Computed values

GGA-PBEsol predicts that NbO5Ta [No. 6] (remark: doubtful) has a harmonic mean of the directional hole effective masses of 2.163 m0.
GGA-PBE predicts that Co2Fe2Ni3Pt [No. 25] (-0.8% uniaxial strain along [100]) has a theoretical Eg of 0.00 eV.
GGA-PBE predicts that LiO2P [No. 166] has a harmonic mean of the directional hole effective masses of 1.026 m0, a Voigt–Reuss–Hill shear modulus of 54.17 GPa, a Hill Young's modulus EH of 139.3 GPa, an elastic stiffness coefficient c11 of 230.4 GPa and an elastic stiffness coefficient c12 of 86.36 GPa.
LDA predicts that Mg5ZnO6 [C2/m] (-1.2% uniaxial strain along [100]) has a CBM effective mass of 0.34 m0.
r²SCAN gives Cd4ClIN6 [No. 5] a mean N-site bond distance (CN = 2) of 1.463 angstrom.
PBE+D3(BJ) predicts that MoSSe [No. 164] (-4.5% biaxial strain in the (0001) plane) has a cell volume per atom of 17.2 Å3/atom.
GLLB-SC predicts that zirconium tetrachloride [No. 13] has a theoretical Eg of 5.97 eV.
PET-OMAD-S (machine-learned potential) predicts that Au5Sn [No. 155] (-1.5% biaxial strain in the (0001) plane) has a cell volume per atom of 17.7 Å3/atom. Experimentally, unstrained Au5Sn (R32) has a volume of 17.88 Å³/atom (diffraction).
GGA-PBEsol predicts that BaCa2F6 [No. 164] (P3m1 order with 33% unlike pairs) has a total energy with respect to the P-3m1 configuration with 33% unlike-atom pairs of 0.152 meV/atom.
GGA-PBEsol gives Nb3O9Pb2Sn [No. 164] (-1.6% biaxial strain in the (0001) plane) a DOS near EF (about ±0.4 eV) of 0.349 states/eV per atom, a strain-induced change in total energy of 1.056 meV/atom and a direction-averaged in-plane stress σip (positive for tension) of -0.879 GPa.
GGA-PBEsol gives β-Si3N4 [P63/m] (+2% biaxial strain in the (0001) plane) (remark: doubtful) a harmonic mean of the directional hole effective masses of 1.184 m0.
GGA-PBE predicts that alpha-quartz GeO2 [P3221] has a cell volume per atom of 14.4 Å3/atom. In the lab, it shows a volume of 13.53 Å³/atom (diffraction).
PET-OMat-S (machine-learned potential) predicts that CuMo2Ru [No. 99] has an elastic stiffness coefficient c11 of 257.9 GPa, an elastic stiffness coefficient c12 of 214.3 GPa, an elastic stiffness coefficient c13 of 196.0 GPa, an elastic stiffness coefficient c33 of 313.1 GPa and an elastic stiffness coefficient c44 of -11.79 GPa.
GGA-PBE gives BeZnS2 [P3m1] (+3% biaxial strain in the (0001) plane, other dimensions held) a mean nearest-neighbour distance of 2.209 angstrom, a d_min(Zn–first shell) of 2.341 angstrom and a largest Zn–ligand distance in the first coordination shell of 2.366 angstrom.
GGA-PBE gives Ga2NPSr4 [No. 38] a DOS near EF (about ±0.2 eV) of 0.493 states/eV per atom.
MACE-MPA-0 (machine-learned potential) predicts that C4GeSnTa4 [No. 44] has a cell volume per atom of 16.3 Å3/atom.
LDA gives CoGeNiSi [No. 47] (at 9 GPa) a DOS near EF (about ±0.2 eV) of 0.545 states/eV per atom and an average Fermi velocity of 4.785 10⁵ m/s.
LDA predicts that MnPS3 [C2/m] (-4.5% uniaxial strain along [100], other dimensions held) has a largest atomic spin magnetic moment of 3.930 μB. Measurements on unstrained MnPS3 (monoclinic layered, antiferromagnetic, C2/m) find an ordered moment of 4.43 μB (for Mn, neutron powder diffraction).
HSEsol predicts that NbW2ReTe8 [Pmm2] has a theoretical Eg of 0.96 eV.
GGA-PBEsol gives Co2AgAl [Fm-3m] a net magnetic moment μ of 0.33 μB/atom.
GGA-PBE gives PtRb2S2 [No. 71] (-3% biaxial strain in the (001) plane) a theoretical Eg^dir of 1.881 eV.
PET-MAD-S 1.6 (machine-learned potential) predicts that auricupride (AuCu3) (+0.75% shear strain between [110] and [001]) has a strain-induced change in total energy of 0.135 meV/atom and a shearing stress of 0.465 GPa.
r²SCAN predicts that L10 GaTi (-2.4% biaxial strain in the (001) plane) has a DOS near EF (about ±0.2 eV) of 0.614 states/eV per atom, an average Fermi velocity of 4.633 10⁵ m/s, a strain-induced change in total energy of 12.06 meV/atom and a direction-averaged in-plane stress σip (positive for tension) of -5.315 GPa.
r²SCAN predicts that Ag3Li3Sn2 [No. 25] (+2% biaxial strain in the (001) plane, other dimensions held) has a theoretical Eg of 0.00 eV.
GGA-PBEsol gives an isolated sheet of SSeSn2 an electron affinity of 3.38 eV.
GGA-PBE gives an isolated sheet of hafnium disulfide (+0.75% biaxial strain in its plane) a theoretical Eg of 1.40 eV.
GW (G0W0@PBE) gives germanium monoxide [No. 129] (at 1.5 GPa) a theoretical Eg of 1.15 eV.
GGA-PBEsol predicts that LaNi2S6Y [No. 123] has a theoretical Eg of 0.00 eV.
LDA (VWN) predicts that Sr2TiN2F2 [I4/mmm] (at 10 GPa) has a theoretical Eg^dir of 0.316 eV.
MACE-MPA-0 (machine-learned potential) gives AlNO4 [I-4] a Voigt–Reuss–Hill shear modulus of 32.04 GPa, a Hill Young's modulus EH of 82.65 GPa, an elastic stiffness coefficient c11 of 121.2 GPa, an elastic stiffness coefficient c12 of 12.77 GPa, an elastic stiffness coefficient c13 of 55.75 GPa and an elastic stiffness coefficient c33 of 105.0 GPa.
r²SCAN gives Co [Fm-3m] (+1.2% biaxial strain in the (001) plane) a net magnetic moment μ of 1.85 μB/atom. In the lab, unstrained Co (close-packed cubic, Fm-3m) shows a saturation moment per atom of 1.7 μB.
GGA-PBE predicts that AgAsHgS3 [No. 9] (-1% biaxial strain in the (001) plane) has a theoretical Eg^dir of 1.287 eV. Measurements on unstrained AgAsHgS3 (Cc) find a band gap of 1.9 eV (powder).